Calculated properties

compound; space group; case; method; remark; result; measured
Zn4TeS2Se; Pm; -; LDA; -; formation energy -0.64 eV/atom; -
hexagonal tungsten disulfide; P6_3/mmc; neutral missing S atom, S-rich environment, 24 atoms per supercell; PET-OMAD-S+D3(BJ) (machine-learned potential); -; formation energy 3.71 eV; -
alpha-mercury sulfide(10-10); -; 8.3 Å thick film; PET-OMAD-S+D3(BJ) (machine-learned potential); -; surface energy 0.97 J/m2; -
c-zirconium dioxide; -; -; PBE; -; volume 11.1 Å³/atom; volume 10.99 Å³/atom (diffraction)
MgTe; F-43m; neutral Cu interstitial, 32-atom cell; WC; doubtful; net spin moment of the cell 0.926 μB; -
orthorhombic Fe2NiPt(110); Pmmm; 4.2 Å thick film; LDA; -; "density of states within about 0.2 eV of the Fermi level 1.223 states/eV per atom; spin polarisation near the Fermi level -65.01 %; largest spin moment on one atom 2.919 μB"; -
trigonal thallium gallium disulfide; P3m1; two-dimensional structure, number of layers: 1; PBEsol+D3; doubtful; ionization energy 6.44 eV; -
CoNiSi2; Pmm2; (110) surface, 4.3 Å film; LDA; -; net magnetic moment 0.00 μB/atom; -